Computed values

Q: What does r2SCAN give for CoPdO2 (R-3m) (on the lattice of RhPdO2) (remark: doubtful: two programs disagree under PBEsol)?
A: The ω_p ∥ c is 0.386 eV and the ρλ product along [001] is 1630 10⁻¹⁶ Ω m².
In experiments on unstrained CoPdO2 (R-3m), the plasma energy is 0.285 eV (single crystal, along c, 295 K, polarized reflectance).

Task: estimate the PBEsol result for CGaMo2 (P-6m2).
Answer: ω_p ∥ c 3.144 eV, direction-averaged ρλ 10.79 10⁻¹⁶ Ω m², basal-plane resistivity scaling figure of merit (ρ_0λ) 8.794 10⁻¹⁶ Ω m², ρλ product along [001] 19.80 10⁻¹⁶ Ω m², energy difference ΔE with respect to the R3m phase 65.57 meV per atom and Voigt-Reuss-Hill Poisson ratio ν_VRH 0.264

Task: estimate the r2SCAN result for BaCaPt2N2 (P-4m2) (remark: doubtful: two programs disagree under PBEsol).
Answer: ω_p ∥ c 0.922 eV and ρλ product along [001] 386.3 10⁻¹⁶ Ω m²

Task: estimate the PBEsol result for Lu2NSn (R-3m) (remark: doubtful).
Answer: ω_p ∥ c 2.299 eV and ρλ product along [001] 56.08 10⁻¹⁶ Ω m²